1. ZrS2, sheet, -0.75% uniaxial strain along a shortest lattice vector: PET-MAD-S 1.6 (machine-learned potential) (remark: without LO-TO splitting) top zone-centre optical mode 340 cm^-1
2. InGaAl6N8 (space group Pm): DFT (PBEsol) E_f -1.18 eV/atom
3. Ge2SiN4 (space group P21/m): PBE+D3(BJ) calculated electronic band gap 3.16 eV
4. δ-ZrH₂ (space group Fm3̄m): SevenNet-l3i5 (machine-learned potential) E_f -0.53 eV/atom [experiment: ZrH2 (I4/mmm): formation enthalpy = -166.1 kJ/mol (298 K)]
5. Y5GaN6 (space group P-6m2): DFT (PBEsol) B_0 137 GPa
6. trigonal GaInSb₂ (space group P3m1), +1% biaxial strain parallel to (0001): PET-OMat-S (machine-learned potential) ΔE vs. the undeformed cell 1.919 meV per atom, mean in-plane normal stress in the tension-positive convention 0.876 GPa
7. rhombohedral Li₂TaNbO₆ (space group R3), -1% biaxial strain parallel to (0001): HSE06@PBE calculated electronic band gap 5.46 eV
8. orthorhombic TiSi (space group Cmmm): DFT (LDA) E_f -0.63 eV/atom [experiment: TiSi (orthorhombic, Pnma): formation enthalpy = -39.2 kcal/mol, or -0.85 eV/atom]
9. monoclinic TiSiO₄ (space group P2), -2.4% [010] uniaxial strain: DFT (r2SCAN) (remark: doubtful) electron effective mass 1.93 m0
10. wurtzite MgO, +1.6% [0001] uniaxial strain: DFT (PBEsol) (remark: without LO-TO splitting) top zone-centre optical mode 519 cm^-1 [experiment: unstrained MgO (rocksalt, Fm-3m): highest zone-centre phonon = 396.5 cm⁻¹ (single crystal, 295 K, infrared reflectance)]
11. tetragonal Ca₄SeTe₃ (space group P4̄m2): PET-OMAD-S (machine-learned potential) E_f -1.48 eV/atom
12. rhombohedral ScInAl₂O₆ (space group R3): mBJ calculated electronic band gap 5.42 eV
13. monoclinic Sn₂Ge₃S₂Te₃ (space group Cm), -1.6% [010] uniaxial strain: DFT (r2SCAN) calculated lowest direct band-gap energy E_dir 0.688 eV
14. trigonal Pb₂GeGa₅ (space group P3m1): DFT (r2SCAN) ρ 6.923 g/cm³, average nearest-neighbor distance ⟨d_NN⟩ 2.628 Å, a-axis lattice constant 4.083 Å, length of lattice vector c 13.88 Å, mean distance between the Pb site and its first-shell neighbors 3.206 Å
15. rhombohedral Lu₄IrAuAg₂ (space group R3̄m): MACE-MPA-0 (machine-learned potential) atomic volume 21.3 Å^3/atom
16. monoclinic TaMo₃N₄ (space group P2/m), +1.5% [001] uniaxial strain: DFT (LDA) calculated electronic band gap 0.00 eV
17. orthorhombic MgCoF₄ (space group Cmmm): PBE+U magnetic moment 0.50 μB per atom
18. orthorhombic Sn₂Si₅Ge₇ (space group Imm2), Imm2 configuration, 43% heteroatomic pairs: DFT (r2SCAN) E_f 0.05 eV/atom
19. rhombohedral MgZnGe₂O₆ (space group R3), -2.4% [112̄0] uniaxial strain: DFT (PBEsol) ΔE vs. the undeformed cell 5.087 meV per atom, longitudinal stress in uniaxial tension (+) or compression (−) -6.561 GPa
20. CuAu-ordered Ga₂AsSb (space group P4̄m2), (001) plane strained biaxially by +2.4%, remaining dimensions unchanged: DFT (r2SCAN) ΔE vs. the undeformed cell 12.27 meV per atom, mean in-plane normal stress in the tension-positive convention 2.972 GPa
21. monoclinic W₄GeSi₇ (space group Pm), +1.6% biaxial strain parallel to (001): DFT (r2SCAN) calculated electronic band gap 0.00 eV
22. tetragonal Ba₂LaAg₃O₆ (space group P4/mmm): SevenNet-l3i5 (machine-learned potential) (remark: without LO-TO splitting) top zone-centre optical mode 614 cm^-1
23. orthorhombic ZrTa₂W₂C₅ (space group Imm2): DFT (r2SCAN) ρ 13.12 g/cm³, average nearest-neighbor distance ⟨d_NN⟩ 2.209 Å, a-axis lattice constant 3.154 Å, length of lattice vector b 4.475 Å, length of lattice vector c 15.79 Å, mean distance between the zirconium site and the 6 closest atoms 2.277 Å
24. MgAl (space group Imma): PET-OMAD-S (machine-learned potential) E_f 0.03 eV/atom
25. trigonal WMoS₃Se (space group P3m1), +2% biaxial strain parallel to (0001): PET-MAD-S 1.6+D3(BJ) (machine-learned potential) atomic volume 19.2 Å^3/atom
26. Bi3SbTe6 (space group Pm): MACE-MPA-0+D3(BJ) (machine-learned potential) atomic volume 33.3 Å^3/atom
27. Cr3Te2O10 (space group P-1): PBE+U maximum atom-resolved spin moment 2.880 μ_B
28. tetragonal SrMg₂N₂ (space group P4mm), -1% [100] uniaxial strain: SevenNet-l3i5 (machine-learned potential) ΔE vs. the undeformed cell 0.739 meV per atom, longitudinal stress in uniaxial tension (+) or compression (−) -1.415 GPa
29. cubic TlBiO₃ (space group Pm3̄m): DFT (LDA) B_0 112 GPa
30. CuAu-ordered Ga₂AsP (space group P4̄m2), +3% biaxial strain parallel to (001): GW (G0W0 from PBE) calculated electronic band gap 0.80 eV [experiment: unstrained GaP0.5As0.5 (alloy, F-43m): band gap = 2.05 eV]
31. orthorhombic W₂CoNi (space group Pmmm): DFT (PBE) calculated electronic band gap 0.00 eV
32. trigonal Ti₂TaWN₄ (space group P3m1): MACE-MPA-0 (machine-learned potential) E_f -1.09 eV/atom